Computed values

[DFT-LDA] HfTaPt2Si2 (Pmn21): V/N = 15.0 Å^3/atom
[PET-OMAD-S (machine-learned potential)] LaZr8 (I4/mmm): V/N = 23.3 Å^3/atom
[SevenNet-l3i5+D3(BJ) (machine-learned potential)] ordered HgSe0.25Te0.5S0.25 (P1): V/N = 30.6 Å^3/atom
[r2SCAN+SOC] K2PdTe2 (Cmc2_1): V/N = 33.8 Å^3/atom
[r2SCAN+D3(BJ)-ATM] In4GeSb2S (Fmm2): V/N = 31.1 Å^3/atom
[HSE06 hybrid DFT] YTaO4 (Pmn2_1): V/N = 12.7 Å^3/atom; vs lab value: YTaO4 (P2/c): volume 12.25 Å³/atom (diffraction)
[HSE06 hybrid DFT] Co2Ni2Cu (P-3m1) (remark: doubtful): V/N = 12.0 Å^3/atom
[DFT (PBEsol)] LaY4 (R-3m): V/N = 31.5 Å^3/atom
[DFT (PBEsol)] Mg2Zn4SeS4Te (Cm): V/N = 22.2 Å^3/atom
[r2SCAN+D3(BJ)] Bi4Sb2Se9 (C2/m): V/N = 28.9 Å^3/atom
[SevenNet-0 (machine-learned potential)] SrPbCa2Zn2S6 (Amm2): V/N = 23.8 Å^3/atom
[r2SCAN+SOC] W4B3 (C2/m): V/N = 11.5 Å^3/atom